DFT results

* Fr4ZnAsP (space group R3m): r²SCAN volume 46.8 Å³/atom
* cubic NbC, +2% biaxial strain in the (110) plane: DFT-LDA volume 11.3 Å³/atom [expt.: unstrained NbC (Fm-3m): volume = 11.16 Å³/atom (diffraction)]
* TiSi2C3 (space group P3m1): PET-OMAD-S+D3(BJ) (machine-learned potential) volume 11.0 Å³/atom
* B2PAs (space group I-42d), -4.5% uniaxial strain along [110]: GFN1-xTB (tight binding) volume 12.1 Å³/atom
* fergusonite LuTaO4 (space group C2/c): GGA-PBEsol volume 11.7 Å³/atom [expt.: LuTaO4 (P2/c): volume = 11.92 Å³/atom (diffraction)]
* chalcopyrite CuAlSe2, +1.5% uniaxial strain along [110]: HSE volume 22.1 Å³/atom [expt.: unstrained CuAlSe2 (I-42d): volume = 21.54 Å³/atom (diffraction)]
* La3SeS2 (space group P-3m1): r²SCAN+SOC volume 26.5 Å³/atom
* Sn3Cu2In (space group P-6m2): r²SCAN volume 21.7 Å³/atom
* CsRbHOCl (space group P1), -0.75% biaxial strain in the (001) plane: HSE volume 28.4 Å³/atom
* V3Cu (space group Pm-3n): r²SCAN volume 12.9 Å³/atom
* AuC4N3 (space group Ima2): r²SCAN+D3(BJ) volume 15.5 Å³/atom
* AgLaSn (space group P4/nmm): GGA-PBEsol volume 26.2 Å³/atom
* ordered AlAs0.4P0.6 (space group R3m): r²SCAN volume 21.5 Å³/atom
* AlP (space group P4_2/mnm), -1.5% biaxial strain in the (100) plane: GGA-PBEsol volume 21.2 Å³/atom
* MoNi4 (space group R-3m): HSE (remark: doubtful: the cell isn't fully relaxed) volume 12.2 Å³/atom [expt.: MoNi4 (I4/m): volume = 11.66 Å³/atom (diffraction)]
* TaNb2Ti2N5 (space group P3m1): optB88-vdW volume 10.5 Å³/atom
* V5Pd (space group Cmmm), -2.25% uniaxial strain along [001]: GGA-PBEsol volume 13.0 Å³/atom
* TiNbMoAl (space group P4mm): HSE volume 16.3 Å³/atom
* CsRbHCl (space group R3m): vdW-DF3-opt1 volume 32.6 Å³/atom
* AlW4 (space group I4/m): HSE volume 15.6 Å³/atom
* PbAgO2 (space group P4/mmm): OFR2 volume 14.9 Å³/atom
* In3GaPSb3 (space group R3m), at 1.5 GPa: HSE volume 30.2 Å³/atom
* LiSbS (space group P2_1/m): DFT-LDA volume 22.2 Å³/atom
* rock-salt ZrC, -2% uniaxial strain along [111]: rSCAN volume 12.9 Å³/atom [expt.: unstrained ZrC (Fm-3m): volume = 12.98 Å³/atom (298 K, diffraction)]
* RbCuO (space group I4/mmm): r²SCAN+D3(BJ) volume 21.3 Å³/atom [expt.: volume = 22.04 Å³/atom (diffraction)]
* Ca2HfZr3Ir4 (space group C222): PET-OMAD-S (machine-learned potential) volume 21.8 Å³/atom
* In3Ga2P4Sb (space group R3m), +0.8% biaxial strain in the (0001) plane: GGA-PBEsol volume 25.2 Å³/atom
* TiTaNbIr (space group F-43m): PET-OMAD-S (machine-learned potential) volume 15.9 Å³/atom
* Co7Al (space group Fm-3m): rMS-RPBEl volume 11.2 Å³/atom
* AgAl7 (space group P4/mmm): HSE volume 16.5 Å³/atom
* L12 VCo3: SevenNet-l3i5 (machine-learned potential) volume 10.9 Å³/atom [expt.: VCo3 (P6/mmm): volume = 11.21 Å³/atom (diffraction)]
* Pt2CuZn5 (space group I4/mmm): GGA-PBEsol volume 13.5 Å³/atom